DFT results

Crystal & Symmetry & System & Theory & Remark & Result & experiment \\
\hline
w-boron nitride & P6₃mc, no. 186 & +2.25% shear strain between [11-20] and [1-100] & non-SCC DFTB (tight binding) & without LO-TO splitting & highest optical phonon frequency at Γ 966 cm^-1 & unstrained BN (hexagonal, AA' stacking, P63/mmc): highest zone-centre phonon 1367 cm⁻¹ (infrared spectroscopy) \\
KSePTe & Cc, no. 9 & - & PBEsol & - & mean Te NN distance 2.432 angstrom & - \\
SiGeO₄ & C2/c, no. 15 & - & r2SCAN+rVV10 & - & volume per atom 12 Å³ per atom & - \\
aluminum arsenate (AlAsO₄) & Cmmm, no. 65 & - & PBEsol & doubtful: two programs disagree under PBEsol & computed bandgap energy 1.4 eV & - \\
Sc₃CuIn₂Al₃ & P-62m, no. 189 & - & PBEsol & - & c33 130.4 GPa; c44 76.53 GPa; Poisson's ratio (Hill) 0.273; polycrystalline longitudinal elastic wave velocity vl 5.462 km/s; aggregate shear-wave velocity VS 3.050 km/s; Debye temperature from elastic wave velocities 380.0 K & - \\
alpha-zinc diphosphide & - & +1% biaxial strain in the (001) plane & r²SCAN & - & static dielectric constant ε0 10 & unstrained ZnP2 (P21/c): static permittivity 10.1 (along b) \\
TaNbN & P31m, no. 157 & - & r2SCAN-L & - & volume per atom 13 Å³ per atom & - \\
NaBi2TaO6 & R3 & -1.5% biaxial strain in the (10-10) plane & HSEsol & - & computed bandgap energy 4.1 eV & - \\
Ba₂LaTaO₆ & C2/m, no. 12 & - & TM & - & computed direct gap Eg,dir 3.731 eV & - \\
InGa₂P₂As & I-4m2, no. 119 & at 3 GPa & LDA & - & volume per atom 22 Å³ per atom & - \\
La₂Br₄ICl & Amm2, no. 38 & - & r²SCAN & - & d_max from Cl to its first coordination shell 2.823 angstrom & - \\
SrMg2P2 & P-3m1 & +0.8% uniaxial strain along [0001] & PBEsol & - & minimum optical phonon frequency ω_min at the Γ point (imaginary modes negative) 127.4 cm^-1; mean κ_lat (T = 300 K) 6.505 W/m·K; lattice thermal conductivity perpendicular to the c axis at 300 K 6.933 W/m·K; c-axis κ_lat at 300 K 5.651 W/m·K; Tr(κL)/3 at 300 K with zero isotopic mass variance 6.587 W/m·K & - \\